crystal, space group, system, functional, remark, result, experimental value
sphalerite ZnSe, -, uniaxial strain ε = +1% along [111], HSE06@PBE, -, calculated minimum direct band gap 2.337 eV, unstrained ZnSe (F-43m): band gap = 2.7 eV (bulk)
Sr₂ZnN₂, "I4/mmm, #139", -, mBJ, -, electron band mass 0.46 m₀, -
Mo₃Ag, "Pm3̄m, #221", -, vdW-DF2, -, volume per atom 17.1 Å³ per atom, -
TiTaCN, P4/mmm, -, DFT-r2SCAN, without LO-TO splitting, maximum zone-center phonon frequency (no LO-TO splitting) 615 cm-1, -
TiNbMoAl₅, "P4/mmm, #123", -, DFT-PBEsol, -, formation energy from the elements -0.28 eV atom⁻¹, -
Li₅Mg₃, "Cmmm, #65", -, DFT (LDA), -, formation energy from the elements -0.06 eV atom⁻¹, -
ScInN₂, "P4̄m2, #115", biaxially strained by +2% in the (001) plane, DFT-PBEsol, -, transverse elastic wave velocity in the polycrystal 2.886 km s⁻¹; elastic Debye temperature θ_D 393.0 K, -
Hf₂CN, "R3m, #160", -, AM05, -, calculated band gap 0.00 eV, -
L10 AuCu, P4/mmm, -, DFT-r2SCAN, -, density of states within about 0.2 eV of the Fermi energy 0.290 states/eV per atom; avg. Fermi velocity v_F 11.93 10⁵ m/s, -
rocksalt SrS, -, -, PET-MAD-S 1.6+D3(BJ) (machine-learned potential), -, "lattice thermal conductivity (κ_xx + κ_yy + κ_zz)/3 at 300 K 14.70 W/mK; isotopically pure lattice thermal conductivity κ_pure at 300 K, averaged over x, y and z 14.82 W/mK", -
VTaB₂, "P6̄m2, #187", using the VTaC₂ cell parameters, DFT-PBEsol, -, mean nearest-neighbour (NN) spacing 2.066 Å; ⟨d⟩ from the B site to its 5 NNs 2.086 Å, -
rhombohedral KNbO₃, "R3m, #160", biaxially strained by -2.25% in the (0001) plane, LAK, -, elastic strain energy 13.31 meV/atom; average in-plane stress (tensile positive) -6.798 GPa, -
cubic BaF2, Fm-3m, at 5 GPa, DFT-PBEsol, -, volume per atom 18.2 Å³ per atom, BaF2 (Fm-3m) at ambient pressure: volume = 19.86 Å³/atom (diffraction)
HfMoVC₂, "R3m, #160", -, DFT-PBEsol, -, electrical resistivity at 300 K 22.3 μΩ-cm, -
Ti₂CSn MAX phase, -, uniaxial strain ε = +1% along [0001], PET-OMat-S (machine-learned potential), -, volume per atom 15.2 Å³ per atom, -
ZrSiC₂, "R3m, #160", -, MACE-MPA-0 (machine-learned potential), without LO-TO splitting, maximum zone-center phonon frequency (no LO-TO splitting) 657 cm-1, -